DFT results

Crystal & Symmetry & Case & Method & Remark & Average volume per atom [Å³ per atom] & experiment \\
\hline
C10H10Cl2HgN6O2 & P-1, #2 & at a pressure of 0.5 GPa & r2SCAN+D3(BJ) & - & 11 & C10H10Cl2HgN6O2 (P-1) at ambient pressure: volume = 11.54 Å³/atom (298 K, diffraction) \\
Y3PSb2 & P-3m1, #164 & - & PBEsol & - & 26 & - \\
alpha-Fe & - & - & r²SCAN & - & 12 & volume = 11.73 Å³/atom (diffraction) \\
Al4PtRu3 & Pmmm, #47 & - & PBEsol & - & 13 & - \\
PtPdTa6 & Pm-3, #200 & ε_[111] = -0.8%, uniaxial & EAM (force field) & - & 18 & - \\
Ti3ZnLi2O8 & P2_13, #198 & - & PET-MAD-S 1.6 (machine-learned potential) & - & 10 & - \\
USn & I41/amd & - & optB86b-vdW & - & 24 & - \\
NiGeOS & P4/nmm, #129 & - & r2SCAN+rVV10 & - & 17 & - \\
Pd7In & I4/mmm & - & OFR2 & - & 15 & - \\
beta-WB & - & (001) plane strained biaxially by -1.2% & N12 & - & 10 & unstrained WB (I41/amd): volume = 10.27 Å³/atom (diffraction) \\
coronene (C24H12) & - & at a pressure of 3 GPa & PET-OMAD-S+D3(BJ) (machine-learned potential) & - & 8 & C24H12 (P21/c) at ambient pressure: volume = 9.85 Å³/atom (diffraction) \\
AlCu & Pm-3m, #221 & - & r²SCAN & - & 13 & AlCu (C2/m): volume = 14.03 Å³/atom (diffraction) \\
Cr2MoGe & Ama2, #40 & (010) plane strained biaxially by -2% & PBEsol & - & 12 & - \\
TaGeSb & P4/nmm, #129 & - & PBEsol & - & 19 & - \\
W4V5 & P-3m1, #164 & - & OFR2 & - & 14 & - \\
TaSiC2 & Pmm2 & - & rev-vdW-DF2 & - & 12 & - \\
InNaS2 & I-42d, #122 & - & PET-OMat-S (machine-learned potential) & - & 28 & InNaS2 (R-3m): volume = 20.76 Å³/atom (diffraction) \\
ZrHfSiO6 & I4mm, #107 & - & r²SCAN & - & 10 & - \\
TaGaSrS5 & C2/c, #15 & - & vdW-DF-cx & - & 23 & - \\
Sn3S2Te4 & P3m1, #156 & - & r2SCAN+D3(BJ) & - & 29 & - \\
HgCaSr4 & P4/mmm, #123 & - & PET-OMAD-S (machine-learned potential) & - & 42 & - \\
NiCoRu2Sr4Si4 & P1, #1 & - & PBEsol & - & 23 & - \\
Cu2NiBa & R3m, #160 & - & PBEsol & - & 20 & - \\
Ag2Ba3Sb4 & C2/m, #12 & - & PBEsol & - & 32 & - \\
alpha-PbO2-type GeO2 & Pbcn & - & SevenNet-0 (machine-learned potential) & - & 10 & GeO2 (P42/mnm): volume = 9.21 Å³/atom (diffraction) \\
AuMo4GeC2 & P-6m2, #187 & - & rMS-RPBEl & - & 14 & - \\
IrHfSr2O6 & C2/m, #12 & at a pressure of 10 GPa & SevenNet-0 (machine-learned potential) & - & 13 & - \\
Cr2C & Fddd, #70 & (001) plane strained biaxially by -1.5% & MACE-MPA-0 (machine-learned potential) & - & 8 & - \\
InPtTi6 & Pm-3, #200 & at a pressure of 1.5 GPa & rev-vdW-DF2 & - & 17 & - \\
MoNi2Te6 & C2/m, #12 & - & rVV10 & not the ground state & 26 & - \\
C2H4O2SSe & Pc, #7 & at a pressure of 3 GPa & HSE06+D3(BJ) & - & 10 & C2H4O2SSe (Pc) at ambient pressure: volume = 11.87 Å³/atom (173 K, diffraction) \\
CoCuAuNi2 & P4mm & -0.8% biaxial strain in the (001) plane & EAM (force field) & - & 12 & - \\